compound  symmetry  case  theory  remark  result  observed
In<sub>2</sub>GaAs<sub>3</sub>  I-4m2, tetragonal  +2.4% biaxial strain in the (001) plane, other dimensions held  PET-OMat-S (machine-learned potential)  without LO-TO splitting  highest zone-center phonon frequency 216 cm-1  -
rock-salt sodium chloride  Fm-3m, cubic  -  r2SCAN  -  volume 22.0 Å³/atom  volume = 22.43 Å³/atom (298 K, diffraction)
chromium(II) iodide  P2<sub>1</sub>, monoclinic  -1% uniaxial strain along [100]  SevenNet-l3i5+D3(BJ) (machine-learned potential)  -  energy relative to the unstrained cell 0.351 meV/atom; uniaxial stress, positive in tension -0.383 GPa  -
ordered Zn<sub>0.5</sub>Hg<sub>0.5</sub>Te  P-4m2, tetragonal  +1.5% biaxial strain in the (001) plane  WC  -  energy relative to the unstrained cell 1.888 meV/atom; mean in-plane stress, positive in tension 0.720 GPa  -
ordered Cs<sub>0.75</sub>Rb<sub>0.25</sub>F  Cmmm, orthorhombic  -  PBE  -  lattice constant a 8.537 Å; lattice constant b 12.07 Å; lattice constant c 4.263 Å; density 4.237 g/cm³; mean distance to the nearest neighbour 2.987 Å  -
LaLuSc<sub>2</sub>O<sub>6</sub>  R32, rhombohedral  -  MACE-MPA-0 (machine-learned potential)  -  volume 13.0 Å³/atom  -
rock-salt RbCl  Fm-3m  at 3 GPa  HSE06@PBE  -  calculated smallest direct gap 6.665 eV  RbCl (NaCl type, Fm-3m) at ambient pressure: band gap = 8.2 eV
Mo<sub>2</sub>RuCo  P3m1, trigonal  -  LDA  doubtful: the average over energy may be far from the value at the Fermi level itself, and can even change the other way  density of states within about 0.2 eV of the Fermi level 1.075 states/eV per atom  -
copper(I) bromide-IV  -  -  PBE+D3(BJ)  -  formation energy -0.32 eV/atom  CuBr (sphalerite, F-43m): formation enthalpy = -104.6 kJ/mol
Cd<sub>3</sub>CoC<sub>4</sub>O<sub>12</sub>  R-3, rhombohedral  -  r2SCAN  -  largest spin moment on one atom 2.730 μB  -
Cr2SeTe  Pmn21  +2.4% uniaxial strain along [100], other dimensions held  PBEsol  -  net magnetic moment 0.00 μB/atom  -
BaLa<sub>2</sub>ZrO<sub>6</sub>  P2<sub>1</sub>/c, monoclinic  -  PBEsol  -  lattice constant a 10.09 Å; lattice constant b 5.531 Å; lattice constant c 6.014 Å; density 5.961 g/cm³; mean distance to the nearest neighbour 2.206 Å; β of the conventional cell 91.01 °  -
B3N2P  Imm2  +0.8% uniaxial strain along [100]  PET-OMAD-S (machine-learned potential)  -  volume 7.7 Å³/atom  -
In<sub>2</sub>GaAlO<sub>6</sub>  P-6m2, hexagonal  +2.4% biaxial strain in the (0001) plane  PBEsol  -  volume 11.5 Å³/atom  -
IrCu  R-3m, rhombohedral  -  SevenNet-l3i5 (machine-learned potential)  -  shear modulus (Hill average) 74.77 GPa; Young's modulus (Hill average) 203.5 GPa; energy relative to the C2/m structure -298.4 meV/atom; Poisson's ratio (Hill average) 0.361; longitudinal speed of sound in a polycrystal 4.697 km/s; transverse speed of sound in a polycrystal 2.190 km/s  -
ordered HgSe<sub>0.5</sub>Te<sub>0.5</sub>  R3m, rhombohedral  -  LDA  -  volume 31.0 Å³/atom  -